Simulation summary

Within DFT-HSE06, AlLiCs2F6 in P-3m1 is found to have an energy of formation of -3.3 eV per atom.
AlSmSrO4 in I4mm was studied in DFT-r2SCAN, where its energy of formation equals -3.5 eV per atom.
Within r2SCANh, Ba2CdB2O6 in C2/m is found to have an energy of formation of -2.7 eV per atom.
Within DFT-PBE, Pt3Sc2Si2 in Pbam is found to have an energy of formation of -1.2 eV per atom.
Experimentally, CuCl2 (C2/m) has a formation enthalpy of -220.1 kJ/mol (298 K). Within r2SCAN+D4, CuCl2 in Pnnm is found to have an energy of formation of -0.8 eV per atom.
CuLi5N2 in Pmmm was studied in DFT-HSE06, where its energy of formation equals -0.3 eV per atom.
Within DFT-r2SCAN, IrMn3N in P63/mmc is found to have an energy of formation of -0.3 eV per atom.
Measurements on PbSr2O4 (Pbam) find a formation enthalpy of -1565 kJ/mol (powder, 298.15 K, isoperibol solution calorimetry in 6M HCl). PbSr2O4 in Pbam was studied in DFT-r2SCAN, where its energy of formation equals -2.3 eV per atom.
Li3Mg2ZnN3 in Imm2 was studied in DFT-r2SCAN, where its energy of formation equals -0.7 eV per atom.
Cs4NaCl3 in Pm-3m was studied in r2SCAN+rVV10, where its energy of formation equals -1.6 eV per atom.
Bi2LaTe2F2 in R-3m was studied in r2SCAN+rVV10, where its energy of formation equals -2.0 eV per atom.
CoFe3Lu2 in R-3m was studied in DFT-PBE, where its energy of formation equals -0.2 eV per atom.